Within r2SCAN, PbMn2S6 (No. 162) (remark: not the ground state) is found to have a near-Fermi-level density of states (DOS, window half-width ≈ 0.2 eV) of 0.406 states/eV per atom, a spin polarisation near the Fermi level of 51.59 % and a max. atomic spin moment ms of 2.966 μ_B.

Within HSE06, HfNbS3Te (No. 156) (remark: doubtful) is found to have a near-Fermi-level density of states (DOS, window half-width ≈ 0.2 eV) of 0.321 states/eV per atom.

Fe3CoPt2 (No. 10) was studied in r2SCAN, where its near-Fermi-level density of states (DOS, window half-width ≈ 0.2 eV) equals 0.435 states/eV per atom, its spin polarisation near the Fermi level equals -43.66 % and its max. atomic spin moment ms equals 3.111 μ_B.

Within r2SCAN+SOC, NbCu3Al (Cmcm) (+1.5% uniaxial strain along [001], other dimensions held) is found to have a near-Fermi-level density of states (DOS, window half-width ≈ 0.2 eV) of 0.448 states/eV per atom.

Within TASK, B2 ruthenium aluminide (No. 221) ((110) in-plane biaxial strain of +1.6%, no out-of-plane cell relaxation) is found to have a near-Fermi-level density of states (DOS, window half-width ≈ 0.2 eV) of 0.739 states/eV per atom and a Fermi-surface average of vF of 6.012 10⁵ m/s.

Fe4STe3 (P4mm) (+4.5% biaxial strain in the (001) plane, other dimensions held) was studied in rev-vdW-DF2, where its near-Fermi-level density of states (DOS, window half-width ≈ 0.2 eV) equals 0.809 states/eV per atom, its spin polarisation near the Fermi level equals 14.30 %, its max. atomic spin moment ms equals 1.948 μ_B, its magnetocrystalline anisotropy K per atom (K > 0 for an easy axis) equals 0.032 meV per atom, its magneto-crystalline anisotropy energy (MAE) per volume (positive values favour an easy axis) equals 0.236 MJ/m³ and its local orbital moment on the most magnetic species equals 0.050 μ_B.

Within WC, Ti3MoN4 (No. 166) is found to have a near-Fermi-level density of states (DOS, window half-width ≈ 0.2 eV) of 0.480 states/eV per atom.

Within PBEsol, Y2SnC (P63/mmc) (-3.6% uniaxial strain along [11-20], other dimensions held) is found to have a near-Fermi-level density of states (DOS, window half-width ≈ 0.2 eV) of 0.402 states/eV per atom, an energy difference ΔE with respect to the unstrained lattice of 15.07 meV per atom and a uniaxial stress (+ tensile, − compressive) of -6.199 GPa.

Co2RuAl4 (R3m) was studied in HSE06 (remark: doubtful: the average over energy may be far from the value at the Fermi level itself, and can even change the other way), where its near-Fermi-level density of states (DOS, window half-width ≈ 0.2 eV) equals 0.260 states/eV per atom.

Within r2SCAN, manganese(III) sulfide (Mn2S3) (No. 167) (under an applied pressure of 1.5 GPa) is found to have a near-Fermi-level density of states (DOS, window half-width ≈ 0.2 eV) of 0.449 states/eV per atom and a max. atomic spin moment ms of 2.843 μ_B.

CdHfRh4Zn2 (No. 123) was studied in LAK, where its near-Fermi-level density of states (DOS, window half-width ≈ 0.2 eV) equals 0.339 states/eV per atom.

Within optB86b-vdW, Ce2AsCl2I (No. 99) (+3% [001] uniaxial strain, lateral dimensions fixed) is found to have a near-Fermi-level density of states (DOS, window half-width ≈ 0.2 eV) of 2.428 states/eV per atom, a spin polarisation near the Fermi level of 96.43 % and a max. atomic spin moment ms of 1.036 μ_B.

Within r2SCAN+rVV10, SnWSe4 (No. 10) is found to have a near-Fermi-level density of states (DOS, window half-width ≈ 0.2 eV) of 0.321 states/eV per atom, a Hill-averaged shear modulus GH of 24.87 GPa, an isotropic Young's modulus in the Voigt–Reuss–Hill (VRH) scheme of 61.11 GPa and a polycrystalline Poisson's ratio ν (Hill average) of 0.229.

Sc4BiSe3 (No. 47) (under uniaxial strain of +2.4% in the [010] direction) was studied in PBEsol+SOC, where its near-Fermi-level density of states (DOS, window half-width ≈ 0.2 eV) equals 0.598 states/eV per atom.

Within r2SCAN, Nb3TiB2Sn2 (P3m1) (on the lattice of Nb3TiC2Sn2) is found to have a near-Fermi-level density of states (DOS, window half-width ≈ 0.2 eV) of 0.437 states/eV per atom, a Hill-averaged shear modulus GH of 98.35 GPa, an isotropic Young's modulus in the Voigt–Reuss–Hill (VRH) scheme of 249.4 GPa, an elastic tensor component C11 of 272.5 GPa, an elastic tensor component C12 of 120.3 GPa and an elastic tensor component C13 of 129.8 GPa.

Sr2ZrNbO6 (No. 225) was studied in vdW-DF3-opt2, where its near-Fermi-level density of states (DOS, window half-width ≈ 0.2 eV) equals 0.211 states/eV per atom.

La2AgAuSn4 (No. 38) was studied in r2SCAN+rVV10+SOC, where its near-Fermi-level density of states (DOS, window half-width ≈ 0.2 eV) equals 0.356 states/eV per atom.

BaLiZnAl (No. 160) (at the lattice parameters of BaCuZnAl) was studied in GAM, where its near-Fermi-level density of states (DOS, window half-width ≈ 0.2 eV) equals 0.572 states/eV per atom and its Fermi-surface average of vF equals 4.429 10⁵ m/s.

Within MS-B86bl, CoPd2 (Immm) (+1.5% biaxial strain in the (001) plane) is found to have a near-Fermi-level density of states (DOS, window half-width ≈ 0.2 eV) of 0.567 states/eV per atom, a Fermi-surface average of vF of 5.192 10⁵ m/s, a spin polarisation near the Fermi level of -48.55 % and a max. atomic spin moment ms of 2.188 μ_B.

Within optB88-vdW, PdNiGe2 (No. 11) (under an applied pressure of 6 GPa) is found to have a near-Fermi-level density of states (DOS, window half-width ≈ 0.2 eV) of 0.339 states/eV per atom.

Within r2SCAN, Ba2LuWO6 (C2/m) (on the lattice of Ca2LuWO6) is found to have a near-Fermi-level density of states (DOS, window half-width ≈ 0.2 eV) of 0.244 states/eV per atom.

WCoNiCu (Pmmm) was studied in HSEsol, where its near-Fermi-level density of states (DOS, window half-width ≈ 0.2 eV) equals 0.859 states/eV per atom and its Fermi-surface average of vF equals 3.462 10⁵ m/s.

Within MS-B86bl, HfPdNiGa (No. 216) (at the lattice parameters of TiPdNiGa) is found to have a near-Fermi-level density of states (DOS, window half-width ≈ 0.2 eV) of 0.593 states/eV per atom, a Fermi-surface average of vF of 4.055 10⁵ m/s and a max. atomic spin moment ms of 0.000 μ_B.

Within r2SCAN, ordered Sn0.875Si0.125 (No. 8) is found to have a near-Fermi-level density of states (DOS, window half-width ≈ 0.2 eV) of 0.041 states/eV per atom.

Within PBEsol+SOC, TiCo (Pm-3m) (+2% biaxial strain in the (110) plane, other dimensions held) is found to have a near-Fermi-level density of states (DOS, window half-width ≈ 0.2 eV) of 1.160 states/eV per atom, a max. atomic spin moment ms of 0.779 μ_B and a magnitude of the largest atomic orbital magnetic moment of 0.030 μ_B.

Within revTPSS, BaRuPF (P4/nmm) is found to have a near-Fermi-level density of states (DOS, window half-width ≈ 0.2 eV) of 0.278 states/eV per atom.

Within LAK, La2Sn2Ge (No. 63) is found to have a near-Fermi-level density of states (DOS, window half-width ≈ 0.2 eV) of 0.644 states/eV per atom.

Ta5Au3 (No. 123) was studied in r2SCAN, where its near-Fermi-level density of states (DOS, window half-width ≈ 0.2 eV) equals 0.575 states/eV per atom.

β-molybdenum monoboride (under uniaxial strain of +0.8% in the [010] direction) was studied in MVS (remark: doubtful: the k-mesh, or the interpolation on it, may be too coarse), where its near-Fermi-level density of states (DOS, window half-width ≈ 0.2 eV) equals 0.454 states/eV per atom and its Fermi-surface average of vF equals 5.813 10⁵ m/s.

Within PBEsol, L12 Fe3Ge (under uniaxial strain of -2% in the [001] direction) is found to have a near-Fermi-level density of states (DOS, window half-width ≈ 0.2 eV) of 0.776 states/eV per atom, a Fermi-surface average of vF of 2.353 10⁵ m/s, a spin polarisation near the Fermi level of -65.24 %, a max. atomic spin moment ms of 2.179 μ_B, a magnetocrystalline anisotropy K per atom (K > 0 for an easy axis) of -0.043 meV per atom and a magneto-crystalline anisotropy energy (MAE) per volume (positive values favour an easy axis) of -0.600 MJ/m³. Measurements on unstrained Fe3Ge (Pm-3m) find an ordered moment of 2.2 μB (for Fe, magnetization and Mossbauer spectroscopy).

ordered CdSe0.6Te0.4 (No. 166) was studied in MS2, where its near-Fermi-level density of states (DOS, window half-width ≈ 0.2 eV) equals 0.230 states/eV per atom.

ZrPo (P63/mmc) was studied in LDA, where its near-Fermi-level density of states (DOS, window half-width ≈ 0.2 eV) equals 0.380 states/eV per atom.